Computed values

Compound, Symmetry, Functional, Atomic volume [Å^3/atom], lab value
copper germanium selenide, Cmc2₁, MACE-MPA-0 (machine-learned potential), 22.3, "Cu2GeSe3 (Cc): volume 21.48 Å³/atom (293 K, diffraction)"
MgZnS₂, Pmc2₁, DFT (PBEsol), 20.9, -
Hg₂SeTe, Pmn2₁, SevenNet-0 (machine-learned potential), 33.9, -
In₂ScAgPd₂, I4mm, r2SCAN meta-GGA, 18.4, -